r2SCAN+rVV10 predicts that BaCdW2O8 in I-4m2 has a volume of 16.6 Å³/atom. r2SCAN meta-GGA gives Be2CuGaS4 in I-42m a volume of 16.4 Å³/atom. DFT (PBEsol) predicts that Ba2RuZnO6 in Fm-3m (under uniaxial strain of -1% in the [111] direction) (remark: not the ground state) has a volume of 12.8 Å³/atom. r2SCAN meta-GGA gives tetragonal BaWO4 (I41/a before relaxation) a volume of 16.9 Å³/atom. DFT (PBEsol) predicts that Rb2Zn2OS2 in C2/m has a volume of 21.5 Å³/atom. DFT (PBEsol) gives TiMo3C2P2 in P3m1 a volume of 12.3 Å³/atom. r2SCAN meta-GGA predicts that Zr4NiPd in P4/mmm has a volume of 19.3 Å³/atom. PET-OMAD-S+D3(BJ) (machine-learned potential) gives YHTeSe in Pm a volume of 24.2 Å³/atom. rev-vdW-DF2 predicts that AgAlTe2 in Pmn2_1 (ε_biax = -0.8% in the (100) plane) has a volume of 31.5 Å³/atom. In experiments on unstrained AgAlTe2 (I-42d), the volume is 29.31 Å³/atom (diffraction). DFT-LDA gives rucklidgeite (PbBi2Te4) a volume of 32.9 Å³/atom. AM05 gives Ca3ZnO in Pm-3m a volume of 22.0 Å³/atom. PET-MAD-S 1.6 (machine-learned potential) predicts that LaPdAsF in P4/nmm (remark: doubtful: it relaxed to a cell whose proportions differ from the given one's by over 8%) has a volume of 18.1 Å³/atom.